Within GGA-PBEsol, the (11-20) surface of Ag4CuIn3 (P3m1) (6.1 Å film) is found to have a density of states within about 0.2 eV of the Fermi level of 0.412 states/eV per atom. Within r²SCAN, a neutral vacancy on the Cs sublattice (VCs) in CsAu3S2 (No. 164) (supercell of 36 atoms) is found to have a calculated widest gap near the Fermi level of 2.495 eV and a calculated gap between filled and empty levels of 0.000 eV. A neutral Pt-on-Ta antisite in TaPt (P4/nmm) (32-atom cell) was studied in r²SCAN, where its density of states within about 0.4 eV of the Fermi level equals 0.556 states/eV per atom. Within PET-OMat-S (machine-learned potential), S substituting for Br in Ba2HgO2Br2 (C2/m) (1 in 8) is found to have a substitution energy of 2.56 eV. Within PBEsol+DMFT, RuNi6Zn (P4/mmm) is found to have a largest lasting moment of a d shell in the paramagnet of 0.412 μB and a largest instantaneous moment of a d shell of 1.564 μB. Within HSE, Na on the Rb site (NaRb) (site 2 of 2) in Rb2ThSnS4 (No. 10) (1 out of 8) is found to have a calculated widest gap near the Fermi level of 2.029 eV and a calculated gap between filled and empty levels of 2.029 eV. Within r2SCAN-L, BaCuAuP4 (No. 43) (remark: doubtful: it includes the strain energy of another functional's geometry) is found to have an energy of mixing from BaAu2P4 and BaCu2P4 in the Fddd structure of -0.522 meV/atom. S on the O site (SO) in orthorhombic antiperovskite Sr3SiO (1 out of 8) was studied in HSE, where its calculated widest gap near the Fermi level equals 1.024 eV and its calculated gap between filled and empty levels equals 1.024 eV. Measurements on Sr3SiO (Pnma) find an optical gap of 0.84 eV (from a Tauc plot for a direct gap, at room temperature, by diffuse reflectance, on a pressed powder). a cubic CaF2(311) slab (4.9 Å thin film) was studied in LDA (remark: doubtful: it includes the strain energy of another functional's geometry), where its surface energy equals 1.14 J/m2. When CaF2 (fluorite, Fm-3m) is measured, the surface energy is 0.45 J/m² (controlled cleavage). a Rh6CoPt2(100) slab (No. 12) (10.8 Å thin film) was studied in r²SCAN, where its surface energy equals 2.60 J/m2. A neutral Cr vacancy in BaZnCr2O8 (R-3) (36-atom cell, from the pure elements) was studied in r²SCAN, where its defect formation energy equals 14.54 eV. Within HSE06+D3(BJ), Br on the Te site (BrTe) (site 3 of 5) in Sb4SeTe5 (No. 8) (1 out of 15) (remark: doubtful: it includes the strain energy of another functional's geometry) is found to have a substitution energy of -0.26 eV.